DFT results

Compound, Symmetry, System, Functional, Volume per atom [Å³ per atom], observed
anti-NiAs-type NbN, -, "(0001) biaxial strain, ε = +2%", PET-MAD-S 1.6 (machine-learned potential), 11, unstrained NbN (P63/mmc): volume 10.55 Å³/atom (diffraction)
half-Heusler LiZnAs, -, at p = 8 GPa, r²SCAN+rVV10, 15, -
ScAl2Rh, "P4/mmm, no. 123", -, GGA-PBEsol, 16, -
hcp Y, "P6_3/mmc, no. 194", -, GGA-PBEsol, 31, volume 33.01 Å³/atom (diffraction)
B2 YRh, Pm-3m, -, GGA-PBE, 20, volume 19.77 Å³/atom (diffraction)
fluorite-type ScH2, -, -, GGA-PBE, 9, volume 9.12 Å³/atom (diffraction)
ordered Nb0.5Ta0.5Co3, "P-6m2, no. 187", -, GGA-PBEsol, 12, -
ZrSiC2, P3m1, -3% biaxial strain in the (0001) plane, GGA-PBEsol, 13, -
L12 ScAl3, -, "(110) biaxial strain, ε = -1.5%", revPBE, 17, -
ScAg2, "I4/mmm, no. 139", -, optB86b-vdW, 18, -
ordered Cd0.5Zn0.5S, "P3m1, no. 156", -, PET-OMAD-S (machine-learned potential), 22, -
SnB3, R-3m, -, GGA-PBEsol, 12, -
rhombohedral KNbO3, "R3m, no. 160", -, r²SCAN+rVV10, 13, KNbO3 (P4mm): volume 12.98 Å³/atom (diffraction)
CaSi2, "I4/mmm, no. 139", -, r²SCAN, 24, CaSi2 (P-3m1): volume 22.25 Å³/atom (diffraction)
TaNbN2, P-6m2, -, GGA-PBEsol, 11, -
hexagonal La2O3, "P-3m1, no. 164", -, vdW-DF-cx, 16, La2O3 (Ia-3): volume 18.62 Å³/atom (diffraction)
B1 LiCl, -, "(110) biaxial strain, ε = -1.5%", GGA-PBEsol, 16, unstrained LiCl (Fm-3m): volume 17.00 Å³/atom (diffraction)
B1 BaS, -, -, LDA, 31, volume 32.58 Å³/atom (diffraction)
Ba2CuO2Cl, "R-3m, no. 166", -, GGA-PBEsol, 24, volume 24.99 Å³/atom (diffraction)
CdCl2-type CdBr2, "R-3m, no. 166", +3% strain applied along the [11-20] axis, r²SCAN+D3(BJ), 29, -
OsSe2, Pa-3, -, SCAN, 17, volume 17.52 Å³/atom (diffraction)
fluorite-type LaH2, -, at p = 10 GPa, r²SCAN, 13, LaH2 (Fm-3m) at ambient pressure: volume 15.09 Å³/atom (diffraction)
B2 IrAl, -, at p = 8 GPa, r²SCAN, 13, -
K2Te, Fm-3m, -, GGA-PBEsol, 44, volume 46.50 Å³/atom (diffraction)